| crystal | space group | system | functional | result | observed |
|---|---|---|---|---|---|
| SnSi$_{2}$Ge$_{3}$ | No. 21 | +1% (001) biaxial strain | HSE06@PBE | theoretical bandgap energy 0.77 eV | - |
| BaCaHf$_{2}$O$_{6}$ | No. 123 | - | LDA | theoretical bandgap energy 3.51 eV | - |
| M'-yttrium orthotantalate | - | - | PBEsol | ρ 7.630 g/cm3; mean NN distance 1.978 Å; a-axis lattice constant 5.105 Å; b 5.422 Å; c 5.287 Å; ∠(a, c) of the conventional cell 96.73 ° | a = 5.295, b = 5.46, c = 5.108 Å (M' monoclinic, 300 K, P2/a setting, powder XRD, on the paper's own axes); YTaO4 (M' monoclinic, P2/c): density = 7.55 g/cm³ (lightly doped phosphor) |
| spinel cobalt(II) chromite | No. 227 | - | PBE | theoretical bandgap energy 0.89 eV | band gap = 2.5 eV (single crystal, 10 K, optical conductivity onset from reflectivity) |